DFT results

According to DFT (PBEsol), Fe3Ir2Ni5 (P3m1) (-1.5% uniaxial strain along [0001]) has a DOS within ~0.2 eV of EF of 1.316 states/eV per atom, a spin polarization around the Fermi energy of -13.73 %, a maximum spin magnetic moment on a single atom of 2.512 μB, a total energy per atom referenced to zero strain of 2.372 meV/atom and an axial stress under uniaxial loading (tensile positive) of -4.644 GPa.
According to DFT (r2SCAN), Pd3Ni3Ag2AuSn6 (No. 146) (under biaxial strain of +2% in the (10-10) plane, other dimensions fixed) has a mean nearest-neighbor separation of 2.692 angstrom, a min. Ag–1NN distance of 2.776 angstrom and a longest Ag bond length in the first coordination shell of 3.074 angstrom.
According to r2SCAN+D3(BJ), B3N2As (No. 42) (at the lattice parameters of B3N2P) has a mean nearest-neighbor separation of 1.494 angstrom and a mean bond length between the As site and its 3 nearest neighbours of 1.837 angstrom.
According to DFT (PBEsol), Ag2NiSn (P3m1) has a calculated Eg of 0.00 eV.
According to hybrid DFT (HSE06), C40 CrSi2 (P6222) has a calculated Eg of 1.23 eV. Experiment gives CrSi2 (P6222) a band gap of 0.35 eV (C40, single crystal).
At the DFT (PBEsol) level, Hf2GeSiO8 (No. 82) ((001) biaxial strain, ε = +0.5%) (remark: doubtful) shows a hole effective mass (harmonic mean over directions) of 1.434 m0.
According to SevenNet-0 (machine-learned potential), CaYB2O6 (No. 148) has a bulk modulus of 84 GPa.
According to r2SCAN+rVV10, SbBSe (No. 166) ((0001) biaxial strain, ε = +1.5%) has an a of 3.531 angstrom, a unit-cell edge length c of 32.54 angstrom, a density of 6.000 g/cm³, a mean nearest-neighbor separation of 2.490 angstrom, a min. Se–1NN distance of 2.713 angstrom and a longest Se bond length in the first coordination shell of 2.713 angstrom.
According to hybrid DFT (HSE06), UCd2O5 (No. 15) (under biaxial strain of +3% in the (001) plane, other dimensions fixed) has a calculated direct gap Eg,dir of 3.891 eV and a hole effective mass (harmonic mean over directions) of 2.466 m0.
According to DFT (r2SCAN), BaB6 (No. 221) has a longitudinal wave velocity of the polycrystalline aggregate of 8.802 km s⁻¹, a vt (polycrystal) of 5.670 km s⁻¹ and a Debye characteristic temperature from elastic data of 830.7 K. Measurements on it find a Debye temperature of 824 K.
According to PET-OMat-S (machine-learned potential), Sr2IrPtSi2 (No. 115) (+5.4% [100]/[001] shear strain) has a total energy per atom referenced to zero strain of 4.388 meV/atom and a tangential stress of 0.511 GPa.
According to PET-MAD-S 1.6+D3(BJ) (machine-learned potential), HgMg3S3Te (No. 156) has a bulk modulus of 51 GPa.
According to DFT (r2SCAN), Cu2ZnGeS2Se2 (Fmm2) has a calculated direct gap Eg,dir of 0.400 eV. Experimentally, Cu2ZnGeS2Se2 (alloy, I-4) has a band gap of 1.69 eV (film, external quantum efficiency edge).
According to PET-OMat-S (machine-learned potential), CoPt4Ge3 (I4/mmm) has a ΔEf of -0.14 eV atom⁻¹.
According to PET-OMat-S (machine-learned potential), Co2Ir6Ni (No. 69) has a bulk modulus of 268 GPa.
At the DFT (PBEsol) level, VNi2 (No. 139) shows a calculated Eg of 0.00 eV.
At the optB88-vdW level, BaCu2O2 (No. 141) ((001) biaxial strain, ε = +1%) shows a calculated Eg of 1.55 eV.
At the rVV10 level, Sb2Se2Te (No. 166) (+1% uniaxial strain parallel to [0001]) shows a volume of 30.2 Å³ per atom. In experiments on unstrained Sb2Se2Te (R3m), the volume is 28.79 Å³/atom (diffraction).
According to PET-OMAD-S+D3(BJ) (machine-learned potential), C28H16S2 (No. 14) (under 3 GPa) has a lowest optical-branch frequency at the BZ center (negative for an imaginary mode) of 26.15 cm-1.
At the hybrid DFT (HSE06) level, CaIrAl4Si2 (No. 123) (+2.4% [100]/[001] shear strain) shows a DOS within ~0.2 eV of EF of 0.141 states/eV per atom.
According to HSE06@PBE, ZrGe2Si3N8 (No. 6) has a calculated Eg of 3.81 eV.
According to DFT (PBEsol), Ga6AlAsSb6 (R3m) has a volume of 27.8 Å³ per atom.
At the hybrid DFT (HSE06) level, La2FeIr4Pb3 (No. 115) shows a ΔEf of -0.29 eV atom⁻¹.
At the hybrid DFT (HSE06) level, Ge5Si7C4 (No. 6) (remark: doubtful) shows a calculated direct gap Eg,dir of 0.456 eV.
At the MS1 level, InGa6As5Bi2 (No. 44) ((001) biaxial strain, ε = +2.25%) shows a DOS within ~0.4 eV of EF of 0.073 states/eV per atom.
According to WC, Ni5Co2Sn (I4/mmm) (remark: doubtful: it includes the strain energy of another functional's geometry) has a ΔEf of -0.04 eV atom⁻¹.
At the hybrid DFT (HSE06) level, PbGe2SSe2 (P3m1) shows an electron band mass of 0.17 m0.
At the GFN1-xTB (tight binding) level, WMoSe4 (No. 187) (P-6m2 ordering, 50% unlike pairs) (remark: doubtful: it relaxed to a cell whose proportions differ from the given one's by over 8%) shows a ΔE relative to the P-6m2 ordered structure (0% unlike pairs) of 3.187 meV/atom.
At the MACE-MPA-0+D3(BJ) (machine-learned potential) level, Ga2Se3S2 (No. 8) shows a volume of 23.5 Å³ per atom.
At the DFT (r2SCAN) level, Bi2AsS2 (No. 12) shows an a of 10.98 angstrom, a lattice parameter b of 4.074 angstrom, a unit-cell edge length c of 12.88 angstrom, a density of 6.965 g/cm³, a mean nearest-neighbor separation of 2.559 angstrom and a lattice parameter β (conventional cell) of 112.8 °.
According to DFT (PBEsol), Ag6Pd (No. 148) has a lowest optical-branch frequency at the BZ center (negative for an imaginary mode) of 97.66 cm-1.
According to DFT (PBEsol), GaCu2Ag (P4/mmm) (on the lattice of AuCu2Ag) has a DOS within ~0.2 eV of EF of 0.304 states/eV per atom, an average Fermi velocity of 10.34 10⁵ m/s, a Hill-averaged shear modulus GH of 27.86 GPa, a Hill Young's modulus EH of 76.92 GPa, a C11 of 145.8 GPa and a C12 of 69.32 GPa.